## MgLaZn₂In (F222), ordered, space group I-4m2
TASK results
density of states within about 0.4 eV of the Fermi level: 0.435 states/eV per atom

## Mn₃IrSi (P2₁2₁2₁)
GGA-PBE results
lattice constant a: 6.413 Å
lattice constant b: 6.413 Å
lattice constant c: 6.462 Å

## InAl₅P₂As₄ (P3m1), biaxially strained by -1% in the (0001) plane
HSE06 hybrid DFT results
volume: 23 Å³/atom

## MnPd₃Cu₄ (Immm)
r2SCAN meta-GGA results
density of states within about 0.2 eV of the Fermi level: 0.287 states/eV per atom
spin polarisation near the Fermi level: -11.89 %
largest spin moment on one atom: 4.132 μB

## GaAl₅P₅As (P3m1), biaxially strained by -3.6% in the (0001) plane
GFN1-xTB (tight binding) results
volume: 21 Å³/atom

## MnGaAl (P4₂/mmc)
BEEF-vdW results
density of states within about 0.2 eV of the Fermi level: 0.429 states/eV per atom
spin polarisation near the Fermi level: -9.39 %
shear modulus (Hill average): 66.82 GPa
Young's modulus (Hill average): 163.3 GPa
elastic constant C11: 220.9 GPa
elastic constant C12: -3.97 GPa

## TaW₃C₂N₂ (Cm), uniaxial [001] strain of +0.8%
PET-MAD-S 1.6 (machine-learned potential) results
volume: 11 Å³/atom

## PdZnO₂ (R-3m), under +3.6% shear between [1-100] and [0001]
MACE-MPA-0 (machine-learned potential) results
energy relative to the unstrained cell: 1.299 meV/atom
shear stress: 0.942 GPa

## chalcopyrite cadmium silicon diarsenide, biaxially strained by -1.5% in the (100) plane
HSE06 hybrid DFT results
calculated band gap: 1.6 eV
observed: unstrained CdSiAs2 (I-42d): band gap 1.55 eV

## MnFeSn (Pnma)
N12 results
net magnetic moment: 1.6 μB/atom

## SnP₂ (Pa-3)
SevenNet-0 (machine-learned potential) results
shear modulus (Hill average): 20.08 GPa
Young's modulus (Hill average): 53.47 GPa
elastic constant C11: 79.10 GPa
elastic constant C12: 39.67 GPa
elastic constant C44: 20.33 GPa
Poisson's ratio (Hill average): 0.331

## α-sodium ferrite (R-3m)
GGA-PBEsol results
remark: not the ground state; doubtful: the run may have ended in a false, metastable or unconverged electronic or spin state
density of states within about 0.2 eV of the Fermi level: 0.690 states/eV per atom
mean Fermi velocity: 1.314 10⁵ m/s
spin polarisation near the Fermi level: 1.50 %
largest spin moment on one atom: 3.867 μB
observed: NaFeO2 (β, Pna21): ordered moment 4.2 μB (for Fe, 290 K)

## TiAl3-type Pd₃In (I4/mmm)
r2SCAN meta-GGA results
elastic Debye temperature: 274.4 K

## Hf2MnSe4 (C2/m)
GGA-PBEsol results
net magnetic moment: 0.6 μB/atom

## CsCoC4O4 (I-4), -1% biaxial strain in the (001) plane
GGA-PBEsol results
calculated band gap: 3.8 eV

## Ba₂LaRuO₆ (R-3)
r²SCAN+SOC results
largest spin moment on one atom: 2.087 μB
largest orbital moment on one atom, in size: 0.023 μB
observed: Ba2LaRuO6 (P-1): ordered moment 1.96 μB (powder, for Ru, neutron diffraction)

## LiTlO (Pmmn)
r2SCAN meta-GGA results
volume: 17 Å³/atom

## Ag2MgI4 (Cmmm)
r2SCAN meta-GGA results
mean electron effective mass: 0.28 m_e

## Sn₂Cd₂S₃Te (P4mm)
HSE06 hybrid DFT results
calculated band gap: 0.0 eV

## Ba₃Ag₃AuIn₂ (Cm), biaxially strained by -0.5% in the (100) plane
r2SCAN meta-GGA results
density of states within about 0.2 eV of the Fermi level: 0.642 states/eV per atom
energy relative to the unstrained cell: 0.376 meV/atom
mean in-plane stress, positive in tension: -0.304 GPa

## Sn5S2Se2Te (R3m)
mTASK results
mean electron effective mass: 0.24 m_e

## BaIrGeO₆ (P312), +2% biaxial strain parallel to (0001), zero out-of-plane strain
r2SCAN meta-GGA results
remark: doubtful: the average over energy may be far from the value at the Fermi level itself, and can even change the other way
density of states within about 0.2 eV of the Fermi level: 0.185 states/eV per atom

## SiSn (P6₃mc), biaxially strained by +3% in the (0001) plane
r2SCAN meta-GGA results
remark: without LO-TO splitting
highest zone-center phonon frequency: 336 cm-1

## Mg₂HgZnS₄ (P3m1)
HSE06 hybrid DFT results
mean electron effective mass: 0.22 m_e